DFT results

K$_{4}$Te$_{3}$Se (space group Pm, monoclinic); PET-OMat-S (machine-learned potential); lowest optical phonon at the zone centre (negative if imaginary) 26.62 cm⁻¹
C$_{3}$H$_{5}$NS$_{2}$ (space group P-1, triclinic), 1.5 GPa; PBE0; theoretical band gap 4.51 eV
Zr$_{2}$VReGe$_{2}$ (space group P-4m2, tetragonal); DFT (LDA); density of states within about 0.2 eV of the Fermi level 0.737 states/eV per atom
CaMgTl$_{2}$Al (space group I-4m2, tetragonal); optB88-vdW; theoretical band gap 0.00 eV
InB3N4 (space group Imm2); rev-vdW-DF2; volume 11.4 Å³ per atom
PbCa3O4 (space group Pm-3m); DFT-HSE06; theoretical band gap 1.58 eV
Ag$_{6}$ZnGa (space group P4/mmm, tetragonal); HISS; theoretical band gap 0.00 eV
CaCu$_{4}$SbAs (space group Cmmm, orthorhombic); DFT-HSE06; theoretical band gap 0.00 eV
In2Ga3As5 (space group Imm2); WC; volume 25.4 Å³ per atom
K$_{2}$FeSe$_{2}$ (space group Ibam, orthorhombic); DFT-PBEsol; formation energy -0.78 eV per atom
U$_{2}$Pt$_{2}$Sn (space group P4/mbm, tetragonal), strained +4.5% in shear between [100] and [001]; DFT-r2SCAN; density of states within about 0.2 eV of the Fermi level 1.029 states/eV per atom; spin polarisation near the Fermi level 47.10 %; largest spin moment on one atom 2.324 μB
AgCd$_{2}$InSe$_{4}$ (space group I-42m, tetragonal); DFT-r2SCAN (remark: without LO-TO splitting); highest zone-center phonon 205 cm⁻¹
Hg$_{3}$Zn$_{2}$S$_{5}$ (space group R3m, rhombohedral); Stillinger-Weber (force field); volume 22.9 Å³ per atom
Zn$_{3}$Se$_{2}$Te (space group I-4m2, tetragonal); DFT-PBEsol; volume 24.2 Å³ per atom
PdHgIn$_{4}$ (space group P4/mmm, tetragonal); DFT (LDA); bulk modulus 71 GPa
Hg$_{2}$Ge$_{2}$PAs$_{3}$ (space group P1, triclinic); DFT (LDA) (remark: doubtful: it includes the strain energy of another functional's geometry); energy relative to the C2 order with 50% unlike pairs 1.568 meV/atom
TiNb$_{2}$Si$_{3}$Ge$_{3}$ (space group C2, monoclinic); SOGGA11; density of states within about 0.2 eV of the Fermi level 0.288 states/eV per atom
SrSnO3 (space group Imma); DFT-HSE06; lattice constant a 5.718 Å; lattice constant b 8.050 Å; lattice constant c 5.756 Å; density 6.375 g/cm³; mean distance to the nearest neighbour 2.144 Å; shortest distance from Sn to its first shell of neighbours 2.054 Å; vs observed: SrSnO3 (perovskite, Pnma): density 6.434 g/cm³ (from unit-cell volume)
HfZrN2 (space group P-6m2); DFT-r2SCAN (remark: doubtful); mean Fermi velocity 4.718 10⁵ m/s
Nb$_{3}$TaMo$_{4}$ (space group P4/mmm, tetragonal); MACE-MPA-0 (machine-learned potential); elastic constant C44 41.83 GPa; Poisson's ratio (Hill average) 0.370; longitudinal speed of sound in a polycrystal 5.879 km/s; transverse speed of sound in a polycrystal 2.669 km/s; elastic Debye temperature 349.0 K
TaAs2 (space group C2/m), -1% biaxial strain in the (001) plane; DFT-r2SCAN; energy relative to the unstrained cell 3.669 meV/atom; mean in-plane stress, positive in tension -3.252 GPa
zinc blende GaN; vdW-DF3-opt2; Poisson's ratio (Hill average) 0.259; Vickers hardness (empirical estimate) 15.58 GPa; longitudinal speed of sound in a polycrystal 7.264 km/s; transverse speed of sound in a polycrystal 4.143 km/s; elastic Debye temperature 606.2 K; vs observed: Knoop hardness 1830 kgf/mm² (zincblende); GaN (P63mc): Poisson's ratio 0.183 (298 K), transverse speed of sound 4.444 km/s (single crystal, average of measured single-crystal elastic constants), Debye temperature 600 K (298 K); GaN (wurtzite, P63mc): longitudinal speed of sound 8 km/s
zinc-blende BeS (space group F-43m), +2% biaxial strain in the (001) plane, other dimensions held; PBEsol+D3(BJ); electron effective mass 0.37 electron masses
ZrPd$_{5}$Ga (space group P4/mmm, tetragonal), [001] axis strained uniaxially by -1%; DFT-r2SCAN; mean transverse strain 0.379 %
Sc$_{2}$FeGa$_{4}$Sn$_{2}$ (space group I4/mmm, tetragonal); DFT-r2SCAN; volume 18.9 Å³ per atom
Co$_{4}$Fe (space group R-3m, rhombohedral); PBEsol+DMFT; largest lasting moment of a d shell in the paramagnet 1.298 μB; largest instantaneous moment of a d shell 2.184 μB; mass enhancement of the quasiparticles 2.154
Sn$_{2}$PtSe$_{6}$ (space group P-3m1, trigonal); LDA+SOC; theoretical band gap 0.00 eV
CoNiCuAl$_{2}$ (space group P3m1, trigonal), 12 GPa; DFT-HSE06; density of states within about 0.2 eV of the Fermi level 0.338 states/eV per atom
CsRbNaYCl$_{6}$ (space group F-43m, cubic), -1.6% isotropic strain within the (001) plane; DFT (LDA) (remark: doubtful); hole mass (harmonic mean over directions) 1.591 m_e
Co$_{4}$Pd$_{5}$PtNi$_{2}$ (space group P1, triclinic), P1 ordered phase, 40% dissimilar pairs; WC; magnetic moment 0.90 μB per atom
ScGa$_{3}$Al$_{2}$N$_{6}$ (space group C222, orthorhombic); DFT-HSE06; theoretical band gap 4.19 eV
Sc2CuGa3 (space group P3m1); DFT-r2SCAN; density of states within about 0.2 eV of the Fermi level 0.198 states/eV per atom; shear modulus (Hill average) 69.46 GPa; Young's modulus (Hill average) 167.3 GPa; elastic constant C11 195.8 GPa; elastic constant C12 69.79 GPa; elastic constant C13 44.80 GPa